DFT results

According to PET-OMAD-S (machine-learned potential), ordered Sn0.1Si0.4Ge0.5 (I-4m2) has a volume of 22.5 A^3/atom.
According to PBEsol, InGaNAs (P3m1) (-0.5% biaxial strain in the (11-20) plane) has a volume of 18.7 A^3/atom.
According to GFN1-xTB (tight binding), InGaAl2P4 (P-42m) has a volume of 22.7 A^3/atom.
At the r2SCAN level, TiO2-II (Pbcn) (+1% uniaxial strain along [001]) shows a volume of 10.3 A^3/atom. In the lab, unstrained TiO2 (P42/mnm) shows a volume of 10.39 Å³/atom (300 K, diffraction).
At the PET-OMAD-S+D3(BJ) (machine-learned potential) level, Hg2TeS (P-4m2) shows a volume of 28.8 A^3/atom.
At the PBE level, TaVO5 (C2/m) shows a volume of 16.4 A^3/atom. In the lab, TaVO5 (Pnma) shows a volume of 16.19 Å³/atom (diffraction).
At the PBEsol level, ordered CdSe0.4Te0.6 (Cm) shows a volume of 31.7 A^3/atom.
According to optB88-vdW, TaMo3As4 (P-6m2) (+1% uniaxial strain along [0001]) has a volume of 17.1 A^3/atom.
At the PBEsol level, Nb2SnO6 (P-3m1) (at 2 GPa) shows a volume of 11.1 A^3/atom. As measured, Nb2SnO6 (C2/c) at ambient pressure has a volume of 12.87 Å³/atom (diffraction).
According to SevenNet-l3i5+D3(BJ) (machine-learned potential), ordered ScGa0.5Al0.5O3 (Cm) has a volume of 10.8 A^3/atom.
According to PBE+U, Gd6Co6AsP16 (I-43m) has a volume of 17.3 A^3/atom.
At the PET-OMAD-S+D3(BJ) (machine-learned potential) level, AlVSe4 (I-4) shows a volume of 23.3 A^3/atom.
According to SevenNet-l3i5 (machine-learned potential), ordered Sn1.5Ge1.5N4 (P-6) has a volume of 14.9 A^3/atom.
At the PBEsol level, HfGeSiN4 (Cm) shows a volume of 10.7 A^3/atom.
According to PBEsol, Be4La2YScO10 (P1) (-3% uniaxial strain along [001]) has a volume of 10.5 A^3/atom.
At the GFN1-xTB (tight binding) level, NbTi3O8 (P2/m) shows a volume of 9.5 A^3/atom.